Crystal	Symmetry	lab value	Functional	Result
tetragonal BeB2S4	I-42m, #121	-	r2SCAN	shear modulus 78 GPa; Young's modulus 187 GPa
triclinic Bi8TiF6	P1, #1	-	r2SCAN	shear modulus 5 GPa; Young's modulus 13 GPa
NaCaBi	F-43m	-	r2SCAN	shear modulus 17 GPa; Young's modulus 42 GPa
monoclinic CsGaTe2	C2/c, #15	-	r²SCAN+rVV10	shear modulus 6 GPa; Young's modulus 17 GPa
Sr4Sb2Te	I-42d	-	r²SCAN+rVV10	shear modulus 23 GPa; Young's modulus 57 GPa
CsCl-type LaIn	Pm-3m	-	r²SCAN+rVV10	shear modulus 23 GPa; Young's modulus 60 GPa
monoclinic Bi3Co2NbO9	P2_1/c, #14	-	r²SCAN+U	shear modulus 53 GPa
tetragonal YCu4Si3	P4/mmm, #123	-	r2SCAN	shear modulus 65 GPa; Young's modulus 166 GPa
LaCoBN	P4/nmm	-	r2SCAN	shear modulus 78 GPa; Young's modulus 204 GPa
orthorhombic Mg2Cu	Fddd, #70	-	r2SCAN	shear modulus 34 GPa; Young's modulus 86 GPa
CuGeSiBAs4	I-4	-	r2SCAN	shear modulus 60 GPa; Young's modulus 147 GPa
rhombohedral MgIr8Al7	R-3m, #166	-	r2SCAN	shear modulus 142 GPa; Young's modulus 355 GPa
atokite (Pd3Sn)	-	-	r2SCAN	shear modulus 62 GPa; Young's modulus 165 GPa
Sr5Bi2O2	P4/mmm	-	r²SCAN+rVV10	shear modulus 28 GPa; Young's modulus 70 GPa
orthorhombic ScTiB4	Pmma, #51	-	PBEsol	shear modulus 239 GPa; Young's modulus 533 GPa
rhombohedral Li2Lu2CO2	R-3m, #166	-	r2SCAN	shear modulus 98 GPa; Young's modulus 233 GPa
cubic Co2GaAl	Fm-3m, #225	-	r2SCAN	shear modulus 118 GPa; Young's modulus 290 GPa
monoclinic BaMnAlF7	C2/c, #15	-	r²SCAN+U	shear modulus 30 GPa; Young's modulus 80 GPa
tetragonal Ti2Co2SnTe	P-4m2, #115	-	r²SCAN+rVV10	shear modulus 82 GPa; Young's modulus 210 GPa
hexagonal Mn2Os3C	P-6m2, #187	-	r2SCAN	shear modulus 189 GPa; Young's modulus 446 GPa
tetragonal niobium diboride	I4_1/amd, #141	NbB2 (P6/mmm): Young's modulus 630 GPa	LDA	shear modulus 225 GPa; Young's modulus 547 GPa
tetragonal PtAu3	I4/mmm, #139	-	r2SCAN	shear modulus 30 GPa; Young's modulus 85 GPa
Mg3Bi2	I-42d	Mg3Bi2 (P-3m1): shear modulus 13.4 GPa (resonant ultrasound spectroscopy), Young's modulus 36 GPa (by resonant ultrasound spectroscopy)	r2SCAN	shear modulus 19 GPa; Young's modulus 48 GPa
half-Heusler YAuSn	F-43m, #216	-	r2SCAN	shear modulus 46 GPa; Young's modulus 117 GPa
Na2Hf3S6	C2/m	-	r2SCAN	shear modulus 34 GPa; Young's modulus 84 GPa
Ba3O	P63/mcm	-	r²SCAN+rVV10	shear modulus 8 GPa; Young's modulus 20 GPa
trigonal WBSe3	P-3m1, #164	-	r²SCAN+rVV10	shear modulus 38 GPa; Young's modulus 92 GPa
Ba3La2Ge2Se4	R-3m	-	r²SCAN+rVV10	shear modulus 25 GPa; Young's modulus 65 GPa
cubic Y3Ga3Cr2O12	Ia-3d, #230	-	r2SCAN	shear modulus 88 GPa; Young's modulus 228 GPa
orthorhombic strontium indate	Cmcm, #63	-	r2SCAN	shear modulus 67 GPa; Young's modulus 175 GPa
Ti4GeB2N2	P-6m2	-	r2SCAN	shear modulus 148 GPa; Young's modulus 362 GPa
rhombohedral Al2WCN2	R3m, #160	-	r2SCAN	shear modulus 139 GPa; Young's modulus 355 GPa